We ran DFT-HSE06 on Cd4HgTe5 [R3m, #160] (+3% shear strain between [11-20] and [0001]) and found that its theoretical energy band gap is 0.95 eV. Measurements on unstrained Cd4HgTe5 (alloy, F-43m) find a band gap of 1.05 eV (300 K, optical transmission).
When Sc3CuO6 [P-1, #2] is calculated with DFT-PBEsol, the theoretical energy band gap is 0.81 eV.
When NbWIr6 [P-6m2, #187] is calculated with DFT-HSE06, the theoretical energy band gap is 0.00 eV.
When VCu3 [Fm-3m, #225] is calculated with DFT-HSE06, the theoretical energy band gap is 0.00 eV.
When LiGaSTe [I2_12_12_1, #24] is calculated with DFT-HSE06, the theoretical energy band gap is 3.00 eV.
When AcHgO6I [P312, #149] is calculated with DFT-r2SCAN, the theoretical energy band gap is 2.06 eV.
When wurtzite magnesium telluride [P6_3mc, #186] is calculated with PBE0, the theoretical energy band gap is 3.95 eV. Measurements on MgTe (P63mc) find a band gap of 3.49 eV (β, wurtzite, direct).
We ran rVV10 on ZrTiSe4 [P2/m, #10] (-3% uniaxial strain along [010]) and found that its theoretical energy band gap is 0.00 eV.
We ran DFT-r2SCAN on ZnY2O4 [Fd-3m, #227] and found that its theoretical energy band gap is 3.19 eV.
When RuPd [P4/nmm, #129] is calculated with DFT-r2SCAN, the theoretical energy band gap is 0.00 eV.
When Ca2AsSb2 [Immm, #71] is calculated with DFT-HSE06, the theoretical energy band gap is 0.00 eV.
We ran optPBE-vdW on TaPdGeSi [Pmn2_1, #31] and found that its theoretical energy band gap is 0.00 eV.
When ZrTaN [P4/nmm, #129] is calculated with HSEsol, the theoretical energy band gap is 0.00 eV.
When Al2InGaAsSb3 [Amm2, #38] is calculated with AM05, the theoretical energy band gap is 0.00 eV.
We ran HSE06+D3 on YFI2 [P63/mmc] (+3% biaxial strain in the (11-20) plane, other dimensions held) and found that its theoretical energy band gap is 3.69 eV.
When scheelite strontium tungsten oxide [I4_1/a, #88] is calculated with GLLB-SC, the theoretical energy band gap is 7.01 eV.